Computed values

K3AgSn3Se8 in P4/nbm; r2SCAN meta-GGA; volume: 30.5 Å³/atom
PdSe2 in Pa-3; r2SCAN meta-GGA; volume: 20.2 Å³/atom [lab value: PdSe2 (Pbca): volume 21.20 Å³/atom (diffraction)]
Ta3C2 in R-3m; r2SCAN meta-GGA; volume: 12.7 Å³/atom
Cs4KBi4 in C2/m; r2SCAN+rVV10; volume: 49.6 Å³/atom